* In2CuCa in #63, under 1 GPa pressure: HISS V/N 22.0 Å3/atom; vs experiment: In2CuCa (Cmcm) at ambient pressure: volume 22.09 Å³/atom (diffraction)
* B3 MgSe, biaxially strained by +2% in the (110) plane: PET-OMAD-S (machine-learned potential) V/N 26.7 Å3/atom
* Al2LaC2 in #164: r2SCAN meta-GGA V/N 14.0 Å3/atom
* SnHfO4 in #65, biaxially strained by -0.75% in the (100) plane: DFT (PBEsol) V/N 12.2 Å3/atom
* Ga2AgY3 in #123: HSE06 hybrid DFT V/N 23.3 Å3/atom
* BaMgAl in I4/mmm: r2SCAN meta-GGA V/N 32.0 Å3/atom
* Al5As2P3 in R3m, -1.5% biaxial strain in the (0001) plane: r2SCAN meta-GGA V/N 21.0 Å3/atom
* Cr2Se3 in #167: HSE06 hybrid DFT V/N 20.0 Å3/atom; vs experiment: Cr2Se3 (R-3): volume 19.49 Å³/atom (diffraction)
* layered antiperovskite Li7O2Br3 in #139: r2SCAN+D4 V/N 13.8 Å3/atom; vs experiment: volume 14.66 Å³/atom (diffraction)
* delafossite GaAgO2 in #166, ε_[11-20] = -1%, uniaxial: r2SCAN meta-GGA V/N 11.9 Å3/atom; vs experiment: unstrained GaAgO2 (Pna21): volume 13.59 Å³/atom (293 K, diffraction)
* InN in #216: SOGGA11 V/N 15.8 Å3/atom; vs experiment: InN (P63mc): volume 15.39 Å³/atom (diffraction)
* TiTa2Si2C5 in #156, biaxially strained by -4.5% in the (11-20) plane: DFT (PBEsol) V/N 11.7 Å3/atom
* Ni2V3 in #139, ε_[001] = +2%, uniaxial: MEAM (force field) V/N 12.7 Å3/atom
* KIrSe2 in P-3m1: DFT-LDA V/N 22.2 Å3/atom
* Cd2Ge2AsP3 in #5, ε_[100] = -2%, uniaxial: r2SCAN+rVV10 V/N 22.7 Å3/atom
* HgAg2SiTe2Se2 in #7: r2SCAN meta-GGA V/N 28.5 Å3/atom
* CdCu4Sc in #216, biaxially strained by +2.4% in the (110) plane: optPBE-vdW V/N 15.4 Å3/atom
* InGa2B2P5 in R3m: HSE06 hybrid DFT V/N 17.7 Å3/atom
* Cd2MgSe3 in #36, biaxially strained by -2% in the (001) plane: HSE06 hybrid DFT V/N 27.4 Å3/atom
* AgAl2BaSi in #107: r2SCAN+SOC V/N 22.2 Å3/atom
* Al4GaP5 in #82: DFT (PBEsol) V/N 20.4 Å3/atom
* SnSi2Ge3 in P3m1, -1.5% biaxial strain in the (0001) plane: r2SCAN meta-GGA V/N 23.2 Å3/atom
* AlScCu2Se4 in #121, biaxially strained by +0.5% in the (001) plane: Hartree-Fock V/N 26.4 Å3/atom
* Rb6OTe2 in Fm-3m: HSE06 hybrid DFT V/N 38.7 Å3/atom